Simulation summary

With DFT-r2SCAN, we obtain for tetragonal Cu2BeSiS4 (I-42m, no. 121) a mean atomic volume of 17 Å³/atom.

With DFT-r2SCAN, we obtain for La2ThSc3Bi4Sb2 (C2/m) a mean atomic volume of 31 Å³/atom.

When Li2Te (Fm-3m) is measured, the volume is 22.93 Å³/atom (diffraction). Calculations on Li2Te (P4/nmm) with DFT-HSE06 yield a mean atomic volume of 21 Å³/atom.

Calculations on tetragonal thulium disulfide (P4/nmm, no. 129) with r2SCAN+rVV10 yield a mean atomic volume of 19 Å³/atom.

With DFT-r2SCAN, we obtain for rhombohedral Ti6Fe15Si7 (R-3, no. 148) a mean atomic volume of 11 Å³/atom.

With DFT-r2SCAN, we obtain for rhombohedral NiCu11Al8 (R-3m, no. 166) a mean atomic volume of 12 Å³/atom.

With r2SCAN+U, we obtain for tetragonal Rb2CuOsO6 (I4/mmm, no. 139) a mean atomic volume of 14 Å³/atom.

Calculations on monoclinic GdBiFe2O6 (Pm, no. 6) with DFT-r2SCAN yield a mean atomic volume of 12 Å³/atom.